r²SCAN run on Sr2Os2O7 (space group Imm2, #44) finished: magnetic moment = 0.00 μB per atom
r²SCAN run on Bi2Mn2Se5 (space group P-3m1, #164) finished: formation energy = -0.64 eV per atom
r²SCAN run on Gd2Bi4O9 (space group P4_2/mcm, #132) finished: density = 8.48 g/cm³, energy above competing phases = 67 meV/atom, cohesive energy = 4.91 eV/atom
r²SCAN run on Ac4Pd5Bi (space group Immm, #71) finished: density = 10.10 g/cm³, energy above competing phases = 58 meV/atom, cohesive energy = 4.57 eV/atom, states at Fermi level = 0.56 per eV per atom
r2SCAN+U+rVV10 run on Na2MnI4 (space group Pbam, #55) finished: largest atomic moment = 4.63 μB, magnetisation = 0.00 T, lead of parallel spins over the best other order = -1 meV per magnetic atom
r²SCAN run on Mn3RhGe4 (space group R3) finished: density = 8.11 g/cm³, energy above competing phases = 95 meV/atom, cohesive energy = 4.01 eV/atom, states at Fermi level = 0.39 per eV per atom
PBE run on Li2GeTeO6 (space group R3, #146) finished: magnetic moment = 0.00 μB per atom
r²SCAN run on β-AgVO3 (space group C2/m, #12) finished: magnetic moment = 0.00 μB per atom
r2SCAN+U run on V9O10 (space group P-1, #2) finished: magnetic moment = 0.00 μB per atom
HSE06 run on K2Se3 (space group Pnma, #62) finished: volume = 31.8 Å³ per atom; vs measured: K2Se3 (Cmc21): volume 30.89 Å³/atom (diffraction)
PBE run on PON (space group C2, #5) finished: theoretical band gap = 4.96 eV
r²SCAN run on Heusler LuPd2In (space group Fm-3m, #225) finished: shear modulus = 41 GPa, Young's modulus = 111 GPa
r²SCAN run on W2TcBe3 (space group P6_3/mmc, #194) finished: shear modulus = 104 GPa, Young's modulus = 272 GPa
r²SCAN run on PtAc2N2 (space group I4/mmm, #139) finished: density = 11.44 g/cm³, energy above competing phases = -137 meV/atom, cohesive energy = 5.74 eV/atom
r2SCAN+rVV10 run on SrMgP2Se6 (space group P2_1, #4) finished: magnetic moment = 0.00 μB per atom
r²SCAN run on Rh2TaSbO8 (space group Imm2, #44) finished: magnetic moment = 0.00 μB per atom
PBE run on ThSb2 (space group P4/nmm, #129) finished: volume = 29.8 Å³ per atom; vs measured: volume 28.97 Å³/atom (diffraction)
PBE run on Cs2AlF5 (space group P4/mmm, #123) finished: magnetic moment = 0.00 μB per atom
HSE06 run on LiCd(OH)3 (space group R3c, #161) finished: theoretical band gap = 4.02 eV
derived from G0W0 with the Bethe-Salpeter equation (from r2SCAN) run on RbH2SBr (space group Pmma, #51) finished: theoretical mismatch between the optical gap and 4.4 eV = 1.48 eV
PBE run on KFeS2 (space group C2/c, #15) finished: magnetic moment = 1.25 μB per atom
PBE run on Sc2Ni3As (space group P63/mmc) finished: theoretical band gap = 0.00 eV
r2SCAN+rVV10 run on LiCrS2 (space group Fd-3m, #227) finished: density = 3.28 g/cm³, energy above competing phases = 16 meV/atom, cohesive energy = 4.17 eV/atom; vs measured: LiCrS2 (ordered NiAs type, P-3m1): density 3.26 g/cm³ (X-ray density, X-ray diffraction)
HSEsol run on AgBr2 (space group C2/m, #12) finished: largest atomic moment = 0.33 μB, magnetisation = 0.13 T
PBE run on YTa4B4 (space group Immm, #71) finished: theoretical band gap = 0.00 eV
r²SCAN run on Sr2HfTiO6 (space group Pc, #7) finished: density = 6.43 g/cm³, energy above competing phases = 11 meV/atom, cohesive energy = 6.71 eV/atom
r²SCAN run on Pd6In2B (space group P-62m, #189) finished: formation energy = -0.40 eV per atom
r2SCAN+rVV10 run on CsRbSc2Br6 (space group P-6m2, #187) finished: largest atomic moment = 0.34 μB, magnetisation = 0.00 T, size of the spin polarisation at Fermi level = 0.0 %, lead of parallel spins over the best other order = -5 meV per magnetic atom
PBE run on Zr2TaC3 (space group C2/m, #12) finished: theoretical band gap = 0.00 eV
r2SCAN+D4 run on Si2H5O(OH) (space group P1, #1) finished: magnetic moment = 0.00 μB per atom
r2SCAN+rVV10 run on FeNbTe3 (space group P2_1/m, #11) finished: formation energy = -0.36 eV per atom
r2SCAN+rVV10 run on AlOCl (space group Pca2_1, #29) finished: density = 2.37 g/cm³, energy above competing phases = 39 meV/atom, cohesive energy = 5.29 eV/atom; vs measured: AlOCl (Pmmn): density 2.6 g/cm³ (powder, X-ray density, X-ray diffraction)